1. ZrSrO3 [No. 15]: r2SCAN+D3(BJ) volume 15.4 Å³ per atom [experimental value: ZrSrO3 (Pnma): volume = 13.79 Å³/atom (diffraction)]
2. ordered Fe3Ge0.5Si0.5 [No. 123]: PBEsol+DMFT largest lasting moment of a d shell in the paramagnet 1.700 μB, largest instantaneous moment of a d shell 2.278 μB
3. YSeO3F [P21/c], (001) surface, 10.6 Å film: hybrid DFT (HSE06) theoretical band gap 5.44 eV
4. Ba2SrIn3Sn3H3 [R3]: hybrid DFT (HSE06) volume 26.1 Å³ per atom
5. Pt5Cr [No. 123]: hybrid DFT (HSE06) (remark: doubtful: it includes the strain energy of another functional's geometry) formation energy -0.13 eV per atom
6. (001)-oriented RuP3 surface [No. 2], 3.6 Å slab: hybrid DFT (HSE06) (remark: doubtful: it includes the strain energy of another functional's geometry) surface energy 1.62 J/m²
7. (110)-oriented InAgAuY surface [No. 216], 4.9 Å slab: DFT-PBEsol theoretical band gap 0.00 eV
8. Ge5Si5C2 [P1], neutral Li interstitial, 48-atom cell: r2SCAN+SOC density of states within about 0.4 eV of the Fermi level 0.103 states/eV per atom
9. Zn6TaTi2 [No. 191], neutral Ta antisite on the Zn site, 27-atom host supercell: DFT (LDA) density of states within about 0.4 eV of the Fermi level 0.724 states/eV per atom
10. MoNb3N4 [No. 187]: PET-OMat-S (machine-learned potential) bulk modulus 320 GPa
11. AlIn2PAs2 [No. 156], Ge-on-As substitution (site 3 of 4), 1 out of 16: DFT (r2SCAN) (remark: doubtful: the moment doesn't fit the electron count, so bands are partly filled on this k-mesh) net spin moment of the cell 0.556 μB, largest spin moment on one atom 0.109 μB
12. Ru12MoV3 [No. 44]: HISS theoretical band gap 0.00 eV
13. SrLa2Ag2Al7 [C2/m], neutral La-on-Ag antisite, 36-atom cell: DFT (r2SCAN) mean outward shift of the defect site's first shell of neighbours 0.216 Å, largest shift of a host atom 0.302 Å
14. V2ZrTe6, two-dimensional structure: HISS largest spin moment on one atom 2.072 μB
15. Sn3ZrSe8 [No. 10], two-dimensional structure, 1-layer-thick film: HISS theoretical smallest direct gap 1.202 eV
16. TlSr, film with its surfaces parallel to the (110) planes, approximately 8 Å thick, with Li on the outermost Sr sites: DFT-PBEsol work function 3.47 eV